Mn2CoNiP2(010) surface (P21/m), slab thickness = 6.8 Å / r²SCAN / N(E) within ~0.2 eV of EF: 0.480 states/eV per atom / spin polarization near EF: 24.90 % / largest atomic spin magnetic moment: 3.481 μB
ZnScGaO4 (Imma) / r2SCAN+D3(BJ) / longitudinal acoustic velocity (polycrystalline average): 7.356 km s⁻¹ / polycrystalline transverse sound velocity: 3.859 km s⁻¹ / elastic Debye temperature θD: 577.8 K
In4TeSe2S (P3m1), neutral Se monovacancy (VSe) (site 1 of 2), pure-element reservoirs, 32-atom supercell / DFT-LDA / formation energy: 2.50 eV
In2GaBAlSb5 (C2) / GGA-PBEsol / calculated band gap Eg: 0.00 eV
M-yttrium niobate / HSE06@PBE / calculated band gap Eg: 5.57 eV; vs measured: band gap = 4.4 eV (transmittance)
InAl4P3As2(11-20) surface (R3m), slab thickness = 6.0 Å / GGA-PBE / mean nearest-neighbor separation: 2.395 Å / film thickness t from the outermost nuclear positions: 4.700 Å / minimum nearest-neighbour distance: 2.329 Å
Hf2V2CN3(010) surface (C2/m), slab thickness = 4.6 Å / r²SCAN / work function: 3.58 eV
HfO2 (Pca21), (100) surface, 7.8 Å film / DFT-LDA (remark: doubtful: it includes the strain energy of another functional's geometry) / surface energy γ: 1.84 J/m²
ScInAl2O6 (R3) / SevenNet-l3i5+D3(BJ) (machine-learned potential) / polycrystalline transverse sound velocity: 4.334 km s⁻¹ / elastic Debye temperature θD: 665.0 K
MgZnF4 (Cmmm), neutral H interstitial (H_i), -2% biaxial strain in the (001) plane ({001} in the parent tetragonal cell), 24-atom supercell, referenced to the pure elements / GGA-PBE / formation energy: 3.00 eV
CuHg3S4 (Pmm2) / GGA-PBE (remark: doubtful: it includes the strain energy of another functional's geometry) / E_f: -0.10 eV atom⁻¹
TiAl (P-6m2) / WC / N(E) within ~0.4 eV of EF: 1.089 states/eV per atom
Ta3CoW2Mo3 (R3) / GGA-PBEsol / N(E) within ~0.4 eV of EF: 0.728 states/eV per atom / spin polarization near EF: 8.85 % / largest atomic spin magnetic moment: 1.407 μB
In5P2As3 (R3m) / PET-MAD-S 1.6+D3(BJ) (machine-learned potential) / bulk elastic modulus: 61 GPa
δ-zinc chloride(100) surface, slab thickness = 9.6 Å / PET-MAD-S 1.6 (machine-learned potential) / surface energy γ: 0.33 J/m²
Y2Lu2S3O3 (C2) / GGA-PBEsol (remark: doubtful: it includes the strain energy of another functional's geometry) / E_f: -2.71 eV atom⁻¹
AlCu (R-3m) / GGA-PBE / volume per atom: 13.8 A^3/atom; vs measured: AlCu (C2/m): volume = 14.03 Å³/atom (diffraction)
Y2PtPdBi2(11-20) surface (R3m), slab thickness = 9.4 Å / GGA-PBEsol / calculated band gap Eg: 0.00 eV
1T-titanium diselenide, S atom occupying a Se lattice site (SSe), 1/18 substitution / DFT-LDA (remark: doubtful: it includes the strain energy of another functional's geometry) / ΔE_sub: -0.68 eV
MnCo4Ni3 (P-4m2) / GGA-PBE / E_f: 0.00 eV atom⁻¹
beta-platinum(II) iodide / PET-OMAD-S (machine-learned potential) / E_f: -0.26 eV atom⁻¹; vs measured: PtI2 (phase not stated): formation enthalpy = -17.15 kJ/mol (298 K)
Ti2CN (R-3m), P atom occupying a C lattice site (PC), 1/7 substitution / DFT-LDA / N(E) within ~0.4 eV of EF: 0.327 states/eV per atom
hcp Li (P63/mmc), neutral Li interstitial, 48-atom cell / optB88-vdW / N(E) within ~0.4 eV of EF: 0.432 states/eV per atom
ScTlS2(11-20) surface (P63/mmc), slab thickness = 7.6 Å / r²SCAN / calculated band gap Eg: 2.13 eV; vs measured: bulk ScTlS2 (P63/mmc): band gap = 1.51 eV (optical)